Within DD-RSH-CAM, MgPbMo2O8 (I-4) is found to have a calculated band gap of 3.97 eV.
Mg3La3RuPd2 (P-62m) was studied in HSE06 (remark: doubtful: it includes the strain energy of another functional's geometry), where its formation enthalpy equals -0.57 eV atom⁻¹.
KNaPo (P4/nmm) was studied in PET-MAD-S 1.6 (machine-learned potential), where its softest optical mode frequency at q = 0 (negative if unstable) equals 43.70 1/cm.
Within PET-OMat-S (machine-learned potential), YAgSi (P63/mmc) is found to have a Voigt–Reuss–Hill shear modulus of 49.79 GPa, an isotropic Young's modulus in the Voigt–Reuss–Hill (VRH) scheme of 125.0 GPa, an elastic constant C11 of 177.6 GPa, an elastic constant C12 of 74.04 GPa, an elastic constant C13 of 49.21 GPa and an elastic constant C33 of 104.3 GPa.
Within PBEsol, AgAuGa2Se8 (P-1) is found to have a calculated band gap of 0.00 eV.
Within MACE-MPA-0 (machine-learned potential), In3Al3P5Sb (P3m1) is found to have a Voigt–Reuss–Hill shear modulus of 28.92 GPa, an isotropic Young's modulus in the Voigt–Reuss–Hill (VRH) scheme of 76.68 GPa, an elastic constant C11 of 117.1 GPa, an elastic constant C12 of 51.92 GPa, an elastic constant C13 of 47.86 GPa and an elastic constant C33 of 130.2 GPa.
Within LDA, ScCsSe2O8 (P-3m1) (remark: doubtful: it includes the strain energy of another functional's geometry) is found to have a formation enthalpy of -1.76 eV atom⁻¹.
Within PBEsol, FeTlO3 (R-3) (remark: doubtful: it relaxed to a cell whose proportions differ from the given one's by over 8%) is found to have a R(589 nm) of 35.24 %, a real part of the complex refractive index at 589 nm of 2.576, an Im(ñ) at 589 nm of 1.768, a real part of the complex refractive index at 193 nm of 1.491 and an Im(ñ) at 193 nm of 1.538.
Sr2NiTeO6 (I4/m) was studied in r2SCAN+rVV10 (remark: not the ground state; doubtful: it includes the strain energy of another functional's geometry), where its formation enthalpy equals -2.26 eV atom⁻¹.
CaRhCoSnSi (Imm2) was studied in vdW-DF2, where its volume equals 20.0 Å^3/atom.
Within BEEF-vdW, La2Sc4Bi2S (Cm) is found to have a DOS within ~0.2 eV of EF of 1.100 states/eV per atom.
CdRhBr6 (R-3) was studied in r2SCAN, where its DOS within ~0.2 eV of EF equals 0.780 states/eV per atom.
Nb5Cr (Cmmm) was studied in r2SCAN-L, where its DOS within ~0.2 eV of EF equals 1.276 states/eV per atom.
Mg2TeCl2 (P-3m1) was studied in PBEsol+D3(BJ), where its calculated band gap equals 1.27 eV.
Zn3SnHg2S6 (P1) was studied in HSE06, where its calculated Eg^dir equals 1.984 eV, its Voigt–Reuss–Hill shear modulus equals 12.15 GPa, its isotropic Young's modulus in the Voigt–Reuss–Hill (VRH) scheme equals 34.10 GPa, its Poisson's ratio νH in the Hill approximation equals 0.404, its aggregate compressional wave velocity VP equals 3.771 km s⁻¹ and its shear sound speed (polycrystalline) equals 1.514 km s⁻¹.
Within DD-r2SCANH, C6H12Cl2HgN4S3 (P-1) is found to have a calculated Eg^dir of 4.775 eV.
Within HISS, MgZrZn (P4/nmm) is found to have a calculated band gap of 0.00 eV.
PtTaNbTe6 (Cm) was studied in HSE06 (remark: doubtful: it includes the strain energy of another functional's geometry), where its formation enthalpy equals -0.50 eV atom⁻¹.
Within PBEsol, Hf2AuNiCu2In2 (P-4m2) is found to have a volume of 16.3 Å^3/atom.
UPS (I4/mmm) was studied in MACE-MPA-0 (machine-learned potential), where its volume equals 18.4 Å^3/atom. As measured, UPS (P4/nmm) has a volume of 19.34 Å³/atom (diffraction).
Within TPSS, RbBaHgBi (F-43m) is found to have a formation enthalpy of -0.61 eV atom⁻¹.
Within rev-vdW-DF2, SnZnSSe (P3m1) (remark: doubtful) is found to have an electron effective mass of 0.14 m0.
Within r2SCANh, AgPO3 (R-3) (on the lattice of AgVO3) is found to have a calculated band gap of 1.56 eV.
hexagonal SrNiO3 (P63/mmc) (+1.6% biaxial strain in the (11-20) plane) was studied in PBEsol, where its volume equals 11.9 Å^3/atom.